[r2SCAN, from the elastic constants] orthorhombic AlScO3 (space group Pbcn, no. 60): longitudinal sound speed of a polycrystal = 8.46 km/s, shear sound speed of a polycrystal = 4.47 km/s, Debye temperature from the elastic constants = 646 K [measured: AlScO3 (Pnma): longitudinal speed of sound = 9.25 km/s (polycrystal, bulk density 4.15 g/cm3); AlScO3 (perovskite, Pnma): transverse speed of sound = 5.72 km/s (isotropic aggregate value)]
[r2SCAN+rVV10, from the elastic constants] tetragonal Bi2Na3K3 (space group P-4m2, no. 115): longitudinal sound speed of a polycrystal = 2.90 km/s, shear sound speed of a polycrystal = 1.69 km/s, Debye temperature from the elastic constants = 174 K
[r2SCAN+rVV10, from the elastic constants] rhombohedral WBSe3 (space group R3m, no. 160): longitudinal sound speed of a polycrystal = 3.71 km/s, shear sound speed of a polycrystal = 2.28 km/s, Debye temperature from the elastic constants = 239 K
[r2SCAN+rVV10, from the elastic constants] trigonal InZn2PSe2 (space group P3m1, no. 156): longitudinal sound speed of a polycrystal = 4.59 km/s, shear sound speed of a polycrystal = 2.43 km/s, Debye temperature from the elastic constants = 279 K
[r2SCAN, from the elastic constants] monoclinic K6NaGeVO8 (space group P21, no. 4): longitudinal sound speed of a polycrystal = 4.11 km/s, shear sound speed of a polycrystal = 2.26 km/s, Debye temperature from the elastic constants = 282 K
[r2SCAN+rVV10, from the elastic constants] orthorhombic KCsSb (space group Pnma, no. 62): longitudinal sound speed of a polycrystal = 2.59 km/s, shear sound speed of a polycrystal = 1.43 km/s, Debye temperature from the elastic constants = 134 K
[r2SCAN, from the elastic constants] CoRu3Sb9Te3 (space group R3): longitudinal sound speed of a polycrystal = 4.87 km/s, shear sound speed of a polycrystal = 2.90 km/s, Debye temperature from the elastic constants = 327 K
[r2SCAN, from the elastic constants] tetragonal GeO2: longitudinal sound speed of a polycrystal = 8.50 km/s, shear sound speed of a polycrystal = 4.89 km/s, Debye temperature from the elastic constants = 755 K [measured: longitudinal speed of sound = 8.56 km/s (rutile, 298 K), transverse speed of sound = 4.902 km/s (rutile, 293 K, Hill average of single-crystal elastic constants, ultrasonic pulse), Debye temperature = 870 K (tetragonal)]
[r2SCAN, from the elastic constants] hexagonal NiLaAsO6 (space group P6322, no. 182): longitudinal sound speed of a polycrystal = 6.64 km/s, shear sound speed of a polycrystal = 3.32 km/s, Debye temperature from the elastic constants = 482 K
[r2SCAN, from the elastic constants] Ra2SiO4 (space group Pnma): longitudinal sound speed of a polycrystal = 4.08 km/s, shear sound speed of a polycrystal = 2.21 km/s, Debye temperature from the elastic constants = 284 K
[r2SCAN, from the elastic constants] monoclinic Hf3ScNi3TlTe8 (space group Cm, no. 8): longitudinal sound speed of a polycrystal = 2.52 km/s, shear sound speed of a polycrystal = 1.45 km/s, Debye temperature from the elastic constants = 130 K
[r2SCAN, from the elastic constants] tetragonal ZnSb2O6 (space group P42/mnm, no. 136): longitudinal sound speed of a polycrystal = 7.02 km/s, shear sound speed of a polycrystal = 3.82 km/s, Debye temperature from the elastic constants = 554 K [measured: Debye temperature = 539 K (tetragonal trirutile, ceramic, calorimetric, heat capacity)]
[r2SCAN, from the elastic constants] monoclinic Al6RbCsGe2Sb4 (space group Pm, no. 6): longitudinal sound speed of a polycrystal = 4.19 km/s, shear sound speed of a polycrystal = 2.21 km/s, Debye temperature from the elastic constants = 235 K
[r2SCAN, from the elastic constants] orthorhombic PdNiCs4SbP3 (space group Amm2, no. 38): longitudinal sound speed of a polycrystal = 2.62 km/s, shear sound speed of a polycrystal = 1.42 km/s, Debye temperature from the elastic constants = 144 K
[r2SCAN+rVV10, from the elastic constants] orthorhombic SnGaZnAs3 (space group C2221, no. 20): longitudinal sound speed of a polycrystal = 4.68 km/s, shear sound speed of a polycrystal = 2.67 km/s, Debye temperature from the elastic constants = 303 K
[r2SCAN, from the elastic constants] LaCuO2 (space group P63/mmc): longitudinal sound speed of a polycrystal = 5.17 km/s, shear sound speed of a polycrystal = 2.22 km/s, Debye temperature from the elastic constants = 274 K